compound & symmetry & case & theory & remark & result & measured \\
\hline
strontium hydroxide chloride & No. 186 & - & r²SCAN+rVV10 & - & volume 18.2 Å³ per atom & - \\
Li3NbS4 & No. 121 & - & HSE06 & - & volume 21.7 Å³ per atom & - \\
LiSc2NbO6 & No. 31 & - & r2SCAN & - & formation energy -3.32 eV per atom & - \\
Na3MoRh2As3 & No. 11 & - & PET-OMAD, quasi-harmonic to first order (on a structure that the potential relaxed and DFT didn't) & - & mean linear thermal expansion at 300 K by a learned potential 17.6 10⁻⁶/K; mean linear thermal expansion from 300 to 1000 K by a learned potential 18.2 10⁻⁶/K; mean Grüneisen parameter at 300 K by a learned potential 1.15 & - \\
NiAs-type BaO & P63/mmc & - & r²SCAN+rVV10 & - & volume 20.2 Å³ per atom & - \\
Ce3Ta2N6 & No. 139 & - & r2SCAN & - & density 8.99 g/cm³; energy above competing phases -41 meV/atom; cohesive energy 6.76 eV/atom; states at Fermi level 0.50 per eV per atom & - \\
LaMnAl & No. 129 & - & r2SCAN & - & density 4.93 g/cm³; energy above competing phases 32 meV/atom; cohesive energy 3.87 eV/atom; states at Fermi level 0.41 per eV per atom & - \\
sodium periodate & No. 2 & - & PBE & - & density 2.73 g/cm³; energy above competing phases 132 meV/atom; cohesive energy 3.08 eV/atom & NaIO4 (tetragonal, I41/a): density 4.12 g/cm³ (single crystal) \\
orthorhombic Ag3Sn & - & - & r2SCAN & - & volume 18.8 Å³ per atom & volume 18.49 Å³/atom (diffraction) \\
LiCoP2O7 & No. 1 & - & r²SCAN+U & - & largest atomic moment 3.09 μB; magnetisation 0.00 T; lead of parallel spins over the best other order -16 meV per magnetic atom & - \\
antiperovskite Mn3ZnN & - & - & r2SCAN & - & shear modulus 79 GPa; Young's modulus 198 GPa & - \\
Ti2CrB6 & P6/mmm & - & r2SCAN & - & density 4.73 g/cm³; energy above competing phases 12 meV/atom; cohesive energy 6.40 eV/atom; states at Fermi level 0.18 per eV per atom & - \\
Cs2TlCrF6 & No. 225 & - & PBE & - & magnetic moment 0.00 μB per atom & - \\
Li7NbO6 & No. 1 & - & r2SCAN & - & formation energy -2.34 eV per atom & - \\
Rb2NiPdF6 & No. 225 & - & r²SCAN+U & - & magnetic moment 0.00 μB per atom & - \\
SrCu & No. 194 & - & r2SCAN & - & volume 31.2 Å³ per atom & - \\
trimanganese tetraoxide & No. 141 & double counting: following, kelvin: 600 & PBEsol+DMFT at 600 K & - & magnetic ions' share of the states at the poorer edge of that gap 63 % & - \\
Li2PtO2 & No. 71 & ISPIN = 1 & r2SCAN & - & bulk modulus 103 GPa & - \\
hexagonal molybdenum ditelluride & - & - & r²SCAN+D4 & - & exfoliation energy 19.8 meV/Å² & - \\
SrCu2As2 & No. 139 & - & HSEsol & - & formation energy -0.63 eV per atom & - \\
Pa2NiPTe & P63/mmc & - & r2SCAN & - & calculated band gap 0.00 eV & - \\
PtIn6Ge2O9 & No. 225 & - & r2SCAN & - & magnetic moment 0.00 μB per atom & - \\
Li4Ge7O16 & No. 10 & - & r2SCAN & - & volume 10.0 Å³ per atom & - \\
NaWF7 & No. 160 & - & PBE & - & volume 16.3 Å³ per atom & - \\
PtZn3Al & No. 198 & - & r²SCAN+rVV10 & - & formation energy -0.41 eV per atom & - \\
Ti3Sn & Fm-3m & - & r2SCAN & - & formation energy -0.26 eV per atom & - \\
NaTmS2 & No. 166 & - & r2SCAN & 4f levels left out & calculated band gap 2.74 eV & - \\
half-Heusler MnPtBi & - & - & PBE & - & formation energy -0.13 eV per atom & - \\
MnVO3-I & - & double counting: following, kelvin: 600 & PBEsol+DMFT at 600 K, paramagnetic & - & gap of the paramagnet by DMFT 0.6 eV; paramagnet's largest lasting local moment along one axis by DMFT 4.8 μB & - \\
Li4FePt5 & P-6m2 & - & r2SCAN & - & formation energy -0.53 eV per atom & - \\
LiCo(CO3)2 & P-31c & - & PBEsol, at 300 K with vibrations & - & volume at 300 K with vibrations by PBEsol 8.87 Å³ per atom & - \\
YNiTeO6 & No. 163 & - & r2SCAN & - & density 5.69 g/cm³; energy above competing phases -16 meV/atom; cohesive energy 5.06 eV/atom & - \\